Simulation summary

DFT (PBEsol) run on Nb5Pt in #65 finished: average volume per atom = 17.0 Å3/atom
DFT (r2SCAN) run on KLaTl2I6 in #146 finished: average volume per atom = 49.4 Å3/atom
rigid-ion Morse (force field) run on Ca2MgO3 in #71, external pressure of 3 GPa finished: average volume per atom = 12.1 Å3/atom
r2SCAN+D4 run on MgHgZnSe3 in #156, -3% (11-20) biaxial strain finished: average volume per atom = 25.0 Å3/atom
DFT (PBEsol) run on AgCuZn2 in #139 finished: average volume per atom = 13.8 Å3/atom
PET-OMat-S (machine-learned potential) run on Zn4SeS2Te in #8 finished: average volume per atom = 23.3 Å3/atom
r2SCAN-L run on indium oxide in #148 finished: average volume per atom = 13.6 Å3/atom; vs lab value: In2O3 (R-3c): volume 12.61 Å³/atom (diffraction)
CAM-B3LYP run on C in Fd-3m, +1.2% biaxial strain in the (110) plane finished: average volume per atom = 5.7 Å3/atom; vs lab value: unstrained C (Fd-3m): volume 5.67 Å³/atom (303 K, diffraction)